* NaAg2InCl6 (R3): evGW0@r2SCAN calculated band gap 4.3 eV
* orthorhombic BaLu2O4 (barium lutetium oxide) (#63): r2SCAN+rVV10 (remark: doubtful: it includes the strain energy of another functional's geometry) formation energy -3.6 eV/atom
* monoclinic W3Si5Ge (#5): DFT-PBEsol shear modulus (Hill average) 148.2 GPa, Young's modulus (Hill average) 365.1 GPa, highest zone-centre vibration of the computed cell 414.1 cm⁻¹, energy of mixing from WSi2 and WGe2 in the P6222 structure 15.35 meV/atom, Poisson's ratio (Hill average) 0.231, longitudinal speed of sound in a polycrystal 6.387 km/s
* monoclinic Y4CSeS2 (#10): DFT-PBEsol elastic Debye temperature 427.9 K
* tetragonal In2NAs (#115), ε_biax = -2.4% in the (001) plane, all other strains zero: DFT-r2SCAN calculated band gap 0.0 eV
* W4Se5STe2 (Cm): rVV10 calculated band gap 0.7 eV
* tetragonal intermetallic Zr2Nb2Pd (#139): DFT-r2SCAN volume 19 Å³/atom
* triclinic ordered AgTe0.25S1.75 (#1), biaxial ε_∥ = +1.2%, (001) plane: DFT-r2SCAN volume 23 Å³/atom
* rhombohedral AlGa2BSb4 (#160): PET-MAD-S 1.6 (machine-learned potential) volume 26 Å³/atom
* monoclinic Cs3KAg2P2 (cesium potassium silver phosphide) (#6): DFT-PBEsol calculated smallest direct gap 0.938 eV
* cubic Sc4P3N (#221): DFT-r2SCAN (remark: doubtful: the cell and its end members may not have kept one structure) energy of mixing from ScN and ScP in the Fm-3m structure 285.3 meV/atom
* cubic intermetallic ScNi4Au (#216), +1.2% uniaxial deformation along [111]: DFT-r2SCAN density of states within about 0.2 eV of the Fermi level 0.945 states/eV per atom, energy relative to the unstrained cell 1.335 meV/atom, uniaxial stress, positive in tension 2.765 GPa
* KGaSe2 (C2/c), +2.4% biaxial strain in the (001) plane: DFT (LDA) calculated band gap 2.2 eV
* TiOsIrAl (F-43m): DFT-PBEsol shear modulus (Hill average) 150.6 GPa, Young's modulus (Hill average) 379.5 GPa, elastic constant C11 461.4 GPa, elastic constant C12 164.7 GPa, elastic constant C44 152.0 GPa, Poisson's ratio (Hill average) 0.260
* tetragonal MgPt5P (magnesium platinum phosphide) (#123): DFT-PBEsol lowest optical phonon at the zone centre (negative if imaginary) 71.23 cm⁻¹
* rhombohedral Te2As2S (#166): r2SCAN+D3(BJ) calculated smallest direct gap 0.811 eV
* trigonal Al3PAsSb (#156): DFT-PBEsol formation energy -0.3 eV/atom
* Zn2SiGeN4 (Pc): DFT-r2SCAN formation energy -0.6 eV/atom
* GaPS2Se2 (C2): TM formation energy -0.4 eV/atom
* rhombohedral intermetallic BaPdZn2 (#166): HSE12s+SOC elastic Debye temperature 173.1 K
* tetragonal intermetallic ZrPt2Cu (#139), keeping the TiPt2Cu lattice: DFT-r2SCAN density of states within about 0.2 eV of the Fermi level 0.336 states/eV per atom, mean Fermi velocity 6.181 10⁵ m/s, Drude plasma energy (mean over directions) 5.193 eV, Drude plasma energy (in the basal plane) 4.302 eV, Drude plasma energy (along c) 6.625 eV, resistivity times mean free path, ρλ (mean over directions) 12.86 10⁻¹⁶ Ω m²
* rhombohedral CsNbCl6 (cesium niobium chloride) (#148): DFT-PBEsol elastic constant C33 27.67 GPa, elastic constant C44 4.60 GPa, Poisson's ratio (Hill average) 0.275
* Zn5S2Se2Te (R3m), +3% biaxial strain in the (10-10) plane, other dimensions held: MACE-MPA-0 (machine-learned potential) lowest optical phonon at the zone centre (negative if imaginary) 34.82 cm⁻¹
* orthorhombic TaP (tantalum phosphide) (#62): HISS calculated band gap 0.0 eV [measured: TaP (I41md): band gap 0 eV (metallic, no gap)]
* trigonal TiP2O6F2 (#164), ε_biax = +1.5% in the (0001) plane, all other strains zero: HSE06+D3 mean distance to the nearest neighbour 1.552 Å, shortest distance from P to its first shell of neighbours 1.506 Å, longest distance from P to its first shell of neighbours 1.543 Å
* trigonal Cs2ThBr6 (cesium thorium bromide) (#164): PET-OMat-S (machine-learned potential) formation energy -2.0 eV/atom
* hcp Zn (P63/mmc), started as hcp: DFT-PBEsol volume 14 Å³/atom [measured: volume 15.21 Å³/atom (diffraction)]
* CsRb2KH4 (P4/mmm): r2SCAN+D3(BJ) volume 27 Å³/atom
* AgCuGa2Se4 (I-42m), on the lattice of AgCuAl2Se4: PET-MAD-S 1.6+D3(BJ) (machine-learned potential) lowest optical phonon at the zone centre (negative if imaginary) 47.27 cm⁻¹
* orthorhombic intermetallic ScZr3 (#25): rev-vdW-DF2 volume 23 Å³/atom
* cubic TiPtSi (titanium platinum silicide) (#216): DFT-PBEsol volume 17 Å³/atom
* orthorhombic intermetallic MoAg3 (#47): DFT-PBEsol (remark: without LO-TO splitting) highest zone-center phonon 207 cm-1